Simulation summary

Li2PdH4 [I4/mmm]; DFT-LDA; cell volume per atom 9 Å3/atom
Zn5S4Se [R3m], -2% uniaxial deformation along [0001]; Stillinger-Weber (force field); cell volume per atom 20 Å3/atom
defect chalcopyrite mercury selenogallate [I-4]; PET-OMAD-S (machine-learned potential); cell volume per atom 25 Å3/atom
PtCu2Al2 [R3m]; SevenNet-l3i5 (machine-learned potential); cell volume per atom 14 Å3/atom
brookite (titanium(IV) oxide), -3% uniaxial deformation along [001]; PET-OMAD-S (machine-learned potential); cell volume per atom 11 Å3/atom [measured: unstrained TiO2 (Pbca): volume 10.72 Å³/atom (diffraction)]
In2NP [P3m1]; GGA-PBEsol; cell volume per atom 20 Å3/atom
WVO4 [Cmmm]; GGA-PBE; cell volume per atom 11 Å3/atom
Li3Fe3PtO8 [R-3m]; PET-OMat-S (machine-learned potential) (remark: not the ground state); cell volume per atom 10 Å3/atom
AgAlOSe [Pmm2], external pressure of 2 GPa; PBE+D3(BJ); cell volume per atom 21 Å3/atom
Ag4AsF [R-3m]; PET-MAD-S 1.6 (machine-learned potential); cell volume per atom 17 Å3/atom
MnVSb2 [P-3m1]; SevenNet-0 (machine-learned potential); cell volume per atom 20 Å3/atom
Al8C3Sn3 [C2/m]; PET-OMAD-S (machine-learned potential); cell volume per atom 18 Å3/atom